First-principles data

Within r²SCAN, orthorhombic zirconium cobalt hydride (ZrCoH3) (Cmcm, #63) is found to have a fractional change in magnetic moment per fractional change in volume of 1.05 and a bulk modulus of 148 GPa.

Within r²SCAN, orthorhombic titanium selenide (Ti9Se2) (Pbam, #55) is found to have a fractional change in magnetic moment per fractional change in volume of 5.28 and a bulk modulus of 116 GPa.

Co3SiW2 Laves phase was studied in r²SCAN, where its fractional change in magnetic moment per fractional change in volume equals 6.40 and its bulk modulus equals 311 GPa.

La2CrO5 (Pnma) was studied in r2SCAN+U, where its fractional change in magnetic moment per fractional change in volume equals 0.26 and its bulk modulus equals 114 GPa.

monoclinic CrO2Si (P2/c, #13) was studied in r2SCAN+U, where its fractional change in magnetic moment per fractional change in volume equals 0.26 and its bulk modulus equals 148 GPa.

monoclinic EuGeKS4 (P2_1, #4) was studied in r2SCAN+rVV10, where its fractional change in magnetic moment per fractional change in volume equals 0.01 and its bulk modulus equals 23.2 GPa.

orthorhombic manganese cobalt boride (Mn2CoB2) (Cmmm, #65) was studied in r²SCAN, where its fractional change in magnetic moment per fractional change in volume equals 0.76 and its bulk modulus equals 215 GPa.

monoclinic intermetallic La6YAl2 (C2/m, #12) was studied in r²SCAN, where its fractional change in magnetic moment per fractional change in volume equals 1.78 and its bulk modulus equals 31.7 GPa.

Within r2SCAN+U, orthorhombic copper chromium fluoride (Cu2CrF6) (Pnnm, #58) is found to have a fractional change in magnetic moment per fractional change in volume of 0.02 and a bulk modulus of 38.5 GPa.

La2Ni3Ga (P63/mmc) was studied in r²SCAN, where its fractional change in magnetic moment per fractional change in volume equals 3.64 and its bulk modulus equals 84.1 GPa.

Within r2SCAN+U, rhombohedral nickel platinum oxide (Ni3PtO6) (R3, #146) is found to have a fractional change in magnetic moment per fractional change in volume of 1.00 and a bulk modulus of 194 GPa.

When CoAl (Pm-3m) is measured, the bulk modulus is 162 GPa. Within r²SCAN, B2 CoAl (Pm-3m) is found to have a fractional change in magnetic moment per fractional change in volume of 5.17 and a bulk modulus of 174 GPa.

Within r²SCAN, cubic calcium indium oxide (Ca6InO8) (Fm-3m, #225) is found to have a fractional change in magnetic moment per fractional change in volume of 0.12 and a bulk modulus of 105 GPa.

monoclinic intermetallic Sc2Zr3Al3 (Pm, #6) was studied in r²SCAN, where its fractional change in magnetic moment per fractional change in volume equals 1.37 and its bulk modulus equals 89.0 GPa.

Within r²SCAN, cubic niobium iron nitride (Nb4Fe2N) (Fd-3m, #227) is found to have a fractional change in magnetic moment per fractional change in volume of 1.29 and a bulk modulus of 209 GPa.

Within r²SCAN, hexagonal titanium manganese boride (TiMnB) (P-62m, #189) is found to have a fractional change in magnetic moment per fractional change in volume of 2.04 and a bulk modulus of 192 GPa.

Within r²SCAN, CaMn2Si2 (I4/mmm) is found to have a fractional change in magnetic moment per fractional change in volume of 0.74 and a bulk modulus of 70.3 GPa.

Within r²SCAN, hexagonal vanadium chromium boride (VCr2B6) (P6/mmm, #191) is found to have a fractional change in magnetic moment per fractional change in volume of 1.90 and a bulk modulus of 244 GPa.

LaYMn4Ge4 (P4/mmm) was studied in r²SCAN, where its fractional change in magnetic moment per fractional change in volume equals 0.61 and its bulk modulus equals 81.3 GPa.

triclinic intermetallic SrCa3Ni (P-1, #2) was studied in r2SCAN+rVV10, where its fractional change in magnetic moment per fractional change in volume equals 4.95 and its bulk modulus equals 19.5 GPa.

Within r²SCAN, FeGaGe (Fddd) is found to have a fractional change in magnetic moment per fractional change in volume of 2.29 and a bulk modulus of 86.8 GPa.

Within r²SCAN, Ti2PdCuGa2 (P-6m2) is found to have a fractional change in magnetic moment per fractional change in volume of 0.58 and a bulk modulus of 140 GPa.

Zr8Co3Cu (C222) was studied in r²SCAN, where its fractional change in magnetic moment per fractional change in volume equals 10.1 and its bulk modulus equals 94.5 GPa.

Within r²SCAN, rhombohedral palladium chromium sulfide (PdCr3S6) (R-3, #148) is found to have a fractional change in magnetic moment per fractional change in volume of 0.54 and a bulk modulus of 72.2 GPa.